Calculated properties

| Formula | Symmetry | Functional | Calculated band gap [eV] | observed |
|---|---|---|---|---|
| monoclinic K1 La1 O3 Pd1 | C2/m | r²SCAN | 0.69 | - |
| tetragonal F4 Pb1 Pd1 | I4/mcm | r²SCAN | 1.42 | - |
| Cd2SnGeAs4 | I-4 | r2SCAN+rVV10 | 0.07 | - |
| orthorhombic Ca2 In1 N1 | Cmcm | r²SCAN | 0.00 | band gap = 0 eV (a metal, no gap) |
| Sr2ZnWO6 | Fm-3m | r²SCAN | 3.28 | - |
| Ga2Te3 | Cc | r2SCAN+rVV10 | 0.94 | Ga2Te3 (defect zincblende, F-43m): band gap = 1.35 eV |
| SrCaGaGeN | P21/m | r²SCAN | 0.20 | - |
| Y6MgSi2S14 | P3 | r²SCAN | 2.53 | Y6MgSi2S14 (hexagonal, P63): band gap = 2.26 eV |